Simulation summary

At the PBEsol level, Ge2SeTe [P4/mmm] shows a G_VRH of 37.78 GPa, a Hill-averaged Young's modulus of 91.05 GPa, a single-crystal elastic constant C11 of 104.3 GPa, a single-crystal elastic constant C12 of 50.31 GPa, a single-crystal elastic constant C13 of -1.06 GPa and a single-crystal elastic constant C33 of 157.7 GPa.
At the PBEsol level, Cd2SeTe [P-4m2] shows a G_VRH of 14.52 GPa, a Hill-averaged Young's modulus of 39.46 GPa, a single-crystal elastic constant C11 of 71.21 GPa, a single-crystal elastic constant C12 of 28.62 GPa and a single-crystal elastic constant C13 of 40.49 GPa.
At the LDA level, cubic barium zirconium oxide [Pm-3m] (initial structure: R3m) shows a G_VRH of 103.9 GPa, a Hill-averaged Young's modulus of 260.3 GPa, a single-crystal elastic constant C11 of 349.9 GPa, a single-crystal elastic constant C12 of 88.27 GPa and a single-crystal elastic constant C44 of 88.97 GPa. When it is measured, the shear modulus is 97.2 GPa (polycrystal, 96% dense, 298 K) and the Young's modulus is 243 GPa.
According to PET-OMat-S (machine-learned potential), In4NPAs2 [P1] (P1 order with 58% unlike pairs) has a G_VRH of 28.45 GPa, a Hill-averaged Young's modulus of 73.59 GPa, a highest Γ-point phonon frequency of the simulation cell of 462.8 cm⁻¹, an energy relative to the Cm ordering with 46% unlike pairs of -8.532 meV atom⁻¹, a polycrystalline Poisson's ratio ν (Hill average) of 0.293 and an empirical Vickers hardness estimate of 4.296 GPa.
At the PBE level, MgZn2O3 [P3m1] shows a G_VRH of 42.85 GPa, a Hill-averaged Young's modulus of 115.2 GPa, a single-crystal elastic constant C11 of 201.4 GPa, a single-crystal elastic constant C12 of 94.49 GPa and a single-crystal elastic constant C13 of 76.82 GPa.
At the PET-OMAD-S (machine-learned potential) level, InYN2 [R-3m] shows a G_VRH of 83.88 GPa, a Hill-averaged Young's modulus of 215.4 GPa, a single-crystal elastic constant C11 of 317.3 GPa, a single-crystal elastic constant C12 of 112.9 GPa, a single-crystal elastic constant C13 of 91.65 GPa and a single-crystal elastic constant C33 of 277.2 GPa.
At the PBE level, Al3NP2 [P3m1] shows a G_VRH of 47.60 GPa, a Hill-averaged Young's modulus of 122.8 GPa, a single-crystal elastic constant C11 of 155.8 GPa, a single-crystal elastic constant C12 of 65.91 GPa, a single-crystal elastic constant C13 of 54.49 GPa and a single-crystal elastic constant C33 of 223.2 GPa.
At the PBEsol level, rock-salt germanium(II) selenide [Fm-3m] shows a G_VRH of 50.33 GPa, a Hill-averaged Young's modulus of 121.0 GPa, a single-crystal elastic constant C11 of 190.8 GPa, a single-crystal elastic constant C12 of 5.98 GPa and a single-crystal elastic constant C44 of 32.70 GPa.